Calculated properties

| Crystal | Space group | Method | Volume [Å³/atom] | experiment |
|---|---|---|---|---|
| 6H-silicon carbide | P6$_3$mc | PET-OMAD-S (machine-learned potential) | 10 | volume = 10.36 Å³/atom (6-layer polytype, diffraction) |